First-principles data

Calculations on Lu3SnB (space group Pm-3m) with r2SCAN yield a mean atomic volume of 23 Å³ per atom.
Calculations on monoclinic CaFeO2Cl (space group C2/m) with PBE yield a mean atomic volume of 17 Å³ per atom. Measurements on it find a volume of 16.21 Å³/atom (diffraction).
Calculations on monoclinic zinc molybdate with r2SCAN+D4 yield a mean atomic volume of 11 Å³ per atom. As measured, ZnMoO4 (P-1) has a volume of 14.27 Å³/atom (diffraction).
With r2SCAN+U, we obtain for rhombohedral LiFe3O6 (space group R3) a mean atomic volume of 10 Å³ per atom.
With PBE, we obtain for vacancy-ordered double perovskite potassium hexachlorotitanate (space group Fm-3m) a mean atomic volume of 28 Å³ per atom. When it is measured, the volume is 26.08 Å³/atom (diffraction).
With PBE, we obtain for orthorhombic Li6Sc3Si5 (space group Immm) a mean atomic volume of 16 Å³ per atom.
With r2SCAN+rVV10, we obtain for orthorhombic BaMgGeSe4 (space group Ama2) a mean atomic volume of 29 Å³ per atom.
With r2SCAN+rVV10, we obtain for triclinic H5P3O10 (space group P1) (NM calculation) a mean atomic volume of 10 Å³ per atom.
With r2SCAN, we obtain for rhombohedral SrLa2Nb2O9 (space group R32) a mean atomic volume of 13 Å³ per atom.
Calculations on cubic VMnBe4 (space group F-43m) with PBE yield a mean atomic volume of 9 Å³ per atom.
Calculations on orthorhombic Li2FeBr4 (space group Cmmm) with r2SCAN yield a mean atomic volume of 23 Å³ per atom.
With r2SCAN+rVV10, we obtain for monoclinic TlReCl6 (space group C2/c) a mean atomic volume of 25 Å³ per atom.
Calculations on CaHfS3 (space group Pnma) with r2SCAN yield a mean atomic volume of 22 Å³ per atom.
Calculations on NaLiS2O7 (space group P1) with r2SCAN yield a mean atomic volume of 14 Å³ per atom.
With r2SCAN, we obtain for hexagonal aurous cyanide (space group P6mm) a mean atomic volume of 17 Å³ per atom.
Calculations on tetragonal Ba4BiAsO (space group I4mm) with r2SCAN yield a mean atomic volume of 36 Å³ per atom.
With BEEF-vdW, we obtain for K2NaSb (space group P63/mmc) a mean atomic volume of 40 Å³ per atom.
Calculations on triclinic Li3Cr2O5 (space group P-1) with r2SCAN+U yield a mean atomic volume of 9 Å³ per atom.
With r2SCAN, we obtain for orthorhombic GdRuAl4 (space group Cmcm) a mean atomic volume of 18 Å³ per atom.
With PBE, we obtain for cubic Sc2RuSi (space group Fm-3m) a mean atomic volume of 17 Å³ per atom.
With r2SCAN+U, we obtain for LiMn2GeO6 (space group P-1) a mean atomic volume of 10 Å³ per atom.
With r2SCAN+rVV10, we obtain for SrCu2S2 (space group I4/mmm) a mean atomic volume of 18 Å³ per atom.
With r2SCAN+U, we obtain for orthorhombic LiMnNbO4 (space group Imma) a mean atomic volume of 12 Å³ per atom.
With PBEsol, we obtain for CdPoO3 (space group R3c) a mean atomic volume of 15 Å³ per atom.